PBEsol run on TiVCSn in P3m1, constrained to the GeVCSn lattice finished: density of states within about 0.2 eV of the Fermi level = 0.786 states/eV per atom, mean Fermi velocity = 1.461 10⁵ m/s
PBE run on Mo₃CrN₄ in P2/m, biaxial ε_∥ = +3%, (001) plane (remark: doubtful) finished: density of states within about 0.2 eV of the Fermi level = 0.549 states/eV per atom, energy relative to the unstrained cell = 33.58 meV/atom, mean in-plane stress, positive in tension = 17.47 GPa
PBE run on ErCuAs₂ in P4/nmm (remark: not the ground state) finished: density of states within about 0.2 eV of the Fermi level = 1.713 states/eV per atom, largest spin moment on one atom = 2.586 μB
r²SCAN run on CoPt₂Al in P3m1, P = 10 GPa finished: density of states within about 0.2 eV of the Fermi level = 0.538 states/eV per atom, mean Fermi velocity = 4.858 10⁵ m/s, spin polarisation near the Fermi level = -4.56 %, largest spin moment on one atom = 1.550 μB
r²SCAN run on VMoC in P3m1 finished: density of states within about 0.2 eV of the Fermi level = 0.473 states/eV per atom, mean Fermi velocity = 4.843 10⁵ m/s
LDA run on TaOSe in Cmmm finished: density of states within about 0.2 eV of the Fermi level = 0.510 states/eV per atom
r2SCAN+rVV10 run on TiRu in P4/nmm, constrained to the TiCu lattice finished: density of states within about 0.2 eV of the Fermi level = 0.728 states/eV per atom, mean Fermi velocity = 3.607 10⁵ m/s
PBE run on alpha-WC, P = 8 GPa finished: density of states within about 0.2 eV of the Fermi level = 0.142 states/eV per atom, Drude plasma energy (mean over directions) = 3.220 eV, Drude plasma energy (in the basal plane) = 3.242 eV, Drude plasma energy (along c) = 3.175 eV, resistivity times mean free path, ρλ (mean over directions) = 25.85 10⁻¹⁶ Ω m², resistivity times mean free path, ρλ (in the basal plane) = 24.59 10⁻¹⁶ Ω m²
revPBE run on V₆OsGe in Pm3̄ finished: density of states within about 0.2 eV of the Fermi level = 0.856 states/eV per atom
r²SCAN run on TaNbCN in Cm finished: density of states within about 0.2 eV of the Fermi level = 0.513 states/eV per atom, mean Fermi velocity = 3.445 10⁵ m/s
PBE run on Ni2NCl in P3m1 finished: density of states within about 0.2 eV of the Fermi level = 0.769 states/eV per atom, mean Fermi velocity = 2.528 10⁵ m/s
r²SCAN run on In₃GaP₄ in I422, P = 0.5 GPa finished: density of states within about 0.2 eV of the Fermi level = 0.548 states/eV per atom
PBEsol run on PdCoSi₂ in P4/mmm finished: density of states within about 0.2 eV of the Fermi level = 0.705 states/eV per atom, mean Fermi velocity = 4.105 10⁵ m/s
PW91 run on hexagonal NiSe finished: density of states within about 0.2 eV of the Fermi level = 0.619 states/eV per atom, mean Fermi velocity = 4.478 10⁵ m/s
LDA run on fcc Co finished: density of states within about 0.2 eV of the Fermi level = 1.257 states/eV per atom, mean Fermi velocity = 3.454 10⁵ m/s, spin polarisation near the Fermi level = -55.10 %, shear modulus (Hill average) = 124.4 GPa, Young's modulus (Hill average) = 322.6 GPa, elastic constant C11 = 360.6 GPa [observed: Young's modulus 199.7 GPa (β (fcc), 298 K), C11 225 GPa (298 K); Co (P63/mmc): shear modulus 79 GPa]
PBE run on Ge2Si in Fm-3m, on the lattice of Ni2Si finished: density of states within about 0.2 eV of the Fermi level = 0.357 states/eV per atom, mean Fermi velocity = 14.68 10⁵ m/s